Simulation summary

Compound  Symmetry  System  Theory  Remark  Result  measured
HgTe  P3221  -  PBE+D3(BJ)  -  isotropic shear modulus μ (Hill approximation) 15.13 GPa; Young's modulus E in the Hill approximation 38.76 GPa; C11 46.74 GPa; C12 14.27 GPa; C13 23.73 GPa  HgTe (F-43m): shear modulus 14.6 GPa (290 K, Hill average from single-crystal stiffnesses), Young's modulus 39.4 GPa (290 K, Hill average from single-crystal stiffnesses)
CsRbSnCl6  F-43m  -  GGA-PBE  -  isotropic shear modulus μ (Hill approximation) 4.75 GPa; Young's modulus E in the Hill approximation 12.18 GPa; C11 14.28 GPa; C12 6.82 GPa; C44 5.59 GPa  -
ScCu3Al2O6  C2/m  -  SevenNet-0+D3(BJ) (machine-learned potential)  -  isotropic shear modulus μ (Hill approximation) 59.23 GPa; Young's modulus E in the Hill approximation 156.9 GPa  -
Ta6AuCu  Pm-3  -  EAM (force field)  -  isotropic shear modulus μ (Hill approximation) 41.85 GPa; Young's modulus E in the Hill approximation 115.0 GPa; C11 266.5 GPa; C12 94.73 GPa; C44 24.69 GPa  -
Ca3PbS  Pm-3m  at 1 GPa  PET-OMAD-S (machine-learned potential)  -  isotropic shear modulus μ (Hill approximation) 29.20 GPa; Young's modulus E in the Hill approximation 70.39 GPa; C11 107.1 GPa; C12 6.21 GPa; C44 19.91 GPa; Poisson's ratio (Hill) 0.205  -
CaSO4  F-43m  -  GGA-PBEsol  -  isotropic shear modulus μ (Hill approximation) 5.44 GPa; Young's modulus E in the Hill approximation 15.73 GPa; C11 51.48 GPa; C12 45.89 GPa; C44 8.49 GPa  CaSO4 (anhydrite, Cmcm): shear modulus 34 GPa, Young's modulus 87 GPa
HfRu2N3  P-3m1  -  PET-OMat-S (machine-learned potential)  -  isotropic shear modulus μ (Hill approximation) 145.5 GPa; Young's modulus E in the Hill approximation 374.8 GPa; C11 543.0 GPa; C12 237.7 GPa; C13 182.7 GPa; C33 400.1 GPa  -
cubic GeTiO3  -  -  MACE-MPA-0 (machine-learned potential)  -  isotropic shear modulus μ (Hill approximation) 59.93 GPa; Young's modulus E in the Hill approximation 159.5 GPa; C11 271.9 GPa; C12 99.64 GPa; C44 46.84 GPa; Poisson's ratio (Hill) 0.331  -
CoPt3Si4  I4mm  -  MACE-MPA-0 (machine-learned potential)  -  isotropic shear modulus μ (Hill approximation) 73.06 GPa; Young's modulus E in the Hill approximation 195.7 GPa; C11 296.0 GPa; C12 130.8 GPa; C13 146.9 GPa; C33 415.2 GPa  -
diamond-cubic Ge  Fd-3m  -  PET-OMat-S (machine-learned potential)  -  isotropic shear modulus μ (Hill approximation) 41.73 GPa; Young's modulus E in the Hill approximation 100.1 GPa; C11 95.86 GPa; C12 35.36 GPa; C44 51.77 GPa; Poisson's ratio (Hill) 0.200  shear modulus 56.6 GPa (diamond, isotropic polycrystal average), Young's modulus 131.7 GPa (298 K), C11 129.2 GPa (diamond, single crystal), C12 48.3 GPa (single crystal, 298 K), C44 67 GPa (cubic, single crystal, 298 K, adiabatic), Poisson's ratio 0.207 (isotropic average of measured elastic constants)
Ta6AlSiC4  P-6m2  -  MACE-MPA-0 (machine-learned potential)  -  isotropic shear modulus μ (Hill approximation) 143.0 GPa; Young's modulus E in the Hill approximation 363.4 GPa; C11 448.6 GPa; C12 164.4 GPa; C13 192.9 GPa; C33 385.2 GPa  -
Fe4CoPd  Pm  -  PET-OMat-S (machine-learned potential)  -  isotropic shear modulus μ (Hill approximation) 42.97 GPa; Young's modulus E in the Hill approximation 118.9 GPa  -
Sc7GaN8  C2/m  -  PET-OMat-S (machine-learned potential)  -  isotropic shear modulus μ (Hill approximation) 133.4 GPa; Young's modulus E in the Hill approximation 325.6 GPa  -
Hg5SeTe4  R3m  -  PET-OMAD-S (machine-learned potential)  -  isotropic shear modulus μ (Hill approximation) 11.24 GPa; Young's modulus E in the Hill approximation 30.96 GPa; C11 62.49 GPa; C12 34.99 GPa; C13 29.29 GPa; C33 66.50 GPa  -
In3GaTe2Se2  P3m1  -  PBE+D3(BJ)  -  isotropic shear modulus μ (Hill approximation) 14.20 GPa; Young's modulus E in the Hill approximation 36.01 GPa; C11 57.78 GPa; C12 18.15 GPa; C13 12.63 GPa; C33 36.98 GPa  -
WMoRh3Al7  P312  -  MACE-MPA-0 (machine-learned potential)  -  isotropic shear modulus μ (Hill approximation) 65.64 GPa; Young's modulus E in the Hill approximation 173.0 GPa; C11 236.9 GPa; C12 129.5 GPa; C13 106.0 GPa; C33 270.7 GPa  -
Cu2ScAlO4  P-3m1  -  GGA-PBEsol  -  isotropic shear modulus μ (Hill approximation) 56.46 GPa; Young's modulus E in the Hill approximation 151.5 GPa; C11 230.8 GPa; C12 79.25 GPa; C13 108.0 GPa  -
Mn2ZnCuIn8  P422  -  MACE-MPA-0 (machine-learned potential)  -  isotropic shear modulus μ (Hill approximation) 20.71 GPa; Young's modulus E in the Hill approximation 54.89 GPa; C11 75.13 GPa; C12 44.62 GPa; C13 37.50 GPa; C33 81.55 GPa  -
ordered Sn0.3Ge0.4Si0.3  Cm  -  PET-MAD-S 1.6 (machine-learned potential)  -  isotropic shear modulus μ (Hill approximation) 32.16 GPa; Young's modulus E in the Hill approximation 81.93 GPa; Poisson's ratio (Hill) 0.274; theoretical Vickers hardness (Hv, empirical model) 4.856 GPa; speed of sound (longitudinal, polycrystalline) 4.655 km s⁻¹; speed of sound (shear waves, polycrystal) 2.598 km s⁻¹  -
Li2CdSnGa2  R3m  -  MACE-MPA-0 (machine-learned potential)  -  isotropic shear modulus μ (Hill approximation) 17.18 GPa; Young's modulus E in the Hill approximation 44.33 GPa; C11 59.76 GPa; C12 22.88 GPa; C13 22.48 GPa; C33 62.01 GPa  -
ordered InAs0.5Sb0.5  P-4m2  -  r²SCAN  doubtful  isotropic shear modulus μ (Hill approximation) 20.40 GPa; Young's modulus E in the Hill approximation 53.82 GPa; C11 73.59 GPa; C12 36.78 GPa; C13 38.33 GPa; C33 71.87 GPa  -
TaSi2C3  Imm2  -  SevenNet-l3i5 (machine-learned potential)  -  isotropic shear modulus μ (Hill approximation) 70.44 GPa; Young's modulus E in the Hill approximation 186.4 GPa; Poisson's ratio (Hill) 0.323; speed of sound (longitudinal, polycrystalline) 6.442 km s⁻¹; speed of sound (shear waves, polycrystal) 3.292 km s⁻¹; ΘD (elastic) 484.6 K  -
Cd3ZnS4  P-43m  -  GGA-PBEsol  -  isotropic shear modulus μ (Hill approximation) 20.64 GPa; Young's modulus E in the Hill approximation 56.03 GPa; C11 81.11 GPa; C12 57.39 GPa; C44 29.91 GPa  -
Co2Pd2GeSi3  Pm  -  MACE-MPA-0 (machine-learned potential)  -  isotropic shear modulus μ (Hill approximation) 63.51 GPa; Young's modulus E in the Hill approximation 167.5 GPa  -